Calculated properties

tetragonal AlIr6Zr (space group P4/mmm), -1% uniaxial strain along [001]
functional: WC
density of states N(E) averaged over approximately E_F ± 0.2 eV: 0.841 states/eV per atom

orthorhombic iron monoboride (space group Cmcm), +0.5% uniaxial strain along [010]
functional: TPSS
density of states N(E) averaged over approximately E_F ± 0.2 eV: 0.705 states/eV per atom
average electron speed at the Fermi level: 3.036 10⁵ m/s
spin polarization near the Fermi level: -44.22 %
maximum spin magnetic moment on a single atom: 1.512 Bohr magnetons
experimental value: unstrained FeB (Pnma): ordered moment = 1.1 μB (for Fe, 4 K, magnetisation)

trigonal Ni2Mo3Nb4 (space group P-3m1), -0.75% uniaxial strain along [1-100]
functional: HISS
density of states N(E) averaged over approximately E_F ± 0.2 eV: 0.579 states/eV per atom
ΔE vs. the undeformed cell: 0.598 meV per atom
uniaxial tensile stress (negative in compression): -1.634 GPa

Ti3WCu2 (space group P4/mmm)
functional: OFR2
density of states N(E) averaged over approximately E_F ± 0.2 eV: 1.188 states/eV per atom

tetragonal Fe2SmC2 (space group I4/mmm)
functional: DFT-PBEsol
density of states N(E) averaged over approximately E_F ± 0.2 eV: 1.922 states/eV per atom
spin polarization near the Fermi level: 70.56 %
maximum spin magnetic moment on a single atom: 5.494 Bohr magnetons

trigonal SnCd2S2Te (space group P-3m1)
functional: DFT-r2SCAN
density of states N(E) averaged over approximately E_F ± 0.2 eV: 0.098 states/eV per atom

monoclinic SnNi4Pt3 (space group C2/m)
functional: optPBE-vdW
density of states N(E) averaged over approximately E_F ± 0.2 eV: 1.321 states/eV per atom

TaCuB (space group Cmcm), at 8 GPa
functional: r2SCAN+rVV10
density of states N(E) averaged over approximately E_F ± 0.2 eV: 0.333 states/eV per atom

tetragonal AgCs2SiBr5Cl (space group I4mm)
functional: HSE03
remark: doubtful: this method may have relaxed the cell to another structure than the given one
density of states N(E) averaged over approximately E_F ± 0.2 eV: 0.167 states/eV per atom

tetragonal LaMg5Sr4 (space group P4/mmm)
functional: r2SCAN+rVV10
density of states N(E) averaged over approximately E_F ± 0.2 eV: 0.916 states/eV per atom

fcc silver, +1.5% biaxial strain in the (110) plane, other dimensions held
functional: MS-B86bl
density of states N(E) averaged over approximately E_F ± 0.2 eV: 0.269 states/eV per atom
average electron speed at the Fermi level: 14.17 10⁵ m/s
ΔE vs. the undeformed cell: 4.984 meV per atom
average in-plane stress (tensile positive): 3.108 GPa

hexagonal niobium carbide (space group P-6m2), +1.6% uniaxial strain along [0001]
functional: SCAN
density of states N(E) averaged over approximately E_F ± 0.2 eV: 0.806 states/eV per atom
average electron speed at the Fermi level: 3.710 10⁵ m/s

TaFe6Ga (space group P4/mmm), +1.5% uniaxial strain along [001]
functional: DFT-r2SCAN
density of states N(E) averaged over approximately E_F ± 0.2 eV: 0.451 states/eV per atom
spin polarization near the Fermi level: -51.87 %
maximum spin magnetic moment on a single atom: 2.386 Bohr magnetons

tetragonal InMn2Ti (space group P4/mmm)
functional: rSCAN
remark: doubtful
density of states N(E) averaged over approximately E_F ± 0.2 eV: 0.537 states/eV per atom
average electron speed at the Fermi level: 2.808 10⁵ m/s
spin polarization near the Fermi level: -4.30 %
maximum spin magnetic moment on a single atom: 2.662 Bohr magnetons

hexagonal SnTi2 (space group P63/mmc), +1.2% shear strain between [1-100] and [0001]
functional: DFT (LDA)
remark: doubtful: the average over energy may be far from the value at the Fermi level itself, and can even change the other way
density of states N(E) averaged over approximately E_F ± 0.2 eV: 0.664 states/eV per atom

orthorhombic Ni2PdPt2Co3 (space group Pmmm), +2.4% uniaxial strain along [001]
functional: MS1
density of states N(E) averaged over approximately E_F ± 0.2 eV: 0.676 states/eV per atom
spin polarization near the Fermi level: -44.54 %
maximum spin magnetic moment on a single atom: 2.084 Bohr magnetons

orthorhombic AgCuCo6 (space group Pmm2), at 7.5 GPa
functional: DFT-PBEsol
density of states N(E) averaged over approximately E_F ± 0.2 eV: 0.979 states/eV per atom
spin polarization near the Fermi level: -68.76 %
maximum spin magnetic moment on a single atom: 1.742 Bohr magnetons

NbPt2 (space group Fd-3m), on the lattice of NbNi2
functional: revTPSS
density of states N(E) averaged over approximately E_F ± 0.2 eV: 0.772 states/eV per atom

rhombohedral Al4RuRh2 (space group R3m), -1% biaxial strain in the (0001) plane
functional: MVS
remark: doubtful: the average over energy may be far from the value at the Fermi level itself, and can even change the other way
density of states N(E) averaged over approximately E_F ± 0.2 eV: 0.542 states/eV per atom

cubic GaCu3 (space group Fm-3m)
functional: LDA (VWN)
density of states N(E) averaged over approximately E_F ± 0.2 eV: 0.268 states/eV per atom
average electron speed at the Fermi level: 11.75 10⁵ m/s

1T-platinum diselenide (space group P-3m1), +0.75% biaxial strain in the (0001) plane
functional: DFT-r2SCAN
density of states N(E) averaged over approximately E_F ± 0.2 eV: 0.194 states/eV per atom
average electron speed at the Fermi level: 3.641 10⁵ m/s

rhombohedral SmNaSe2 (space group R-3m)
functional: DFT-PBEsol
density of states N(E) averaged over approximately E_F ± 0.2 eV: 2.302 states/eV per atom
average electron speed at the Fermi level: 0.539 10⁵ m/s
spin polarization near the Fermi level: 99.96 %
maximum spin magnetic moment on a single atom: 5.204 Bohr magnetons

monoclinic NbMgSr2O6 (space group C2/m), -1.5% biaxial strain in the (001) plane
functional: vdW-DF-cx
density of states N(E) averaged over approximately E_F ± 0.2 eV: 0.661 states/eV per atom

NbW5Mo (space group Fmm2), +1.5% biaxial strain in the (001) plane
functional: DFT-PBEsol
density of states N(E) averaged over approximately E_F ± 0.2 eV: 0.436 states/eV per atom
ΔE vs. the undeformed cell: 10.70 meV per atom
average in-plane stress (tensile positive): 7.011 GPa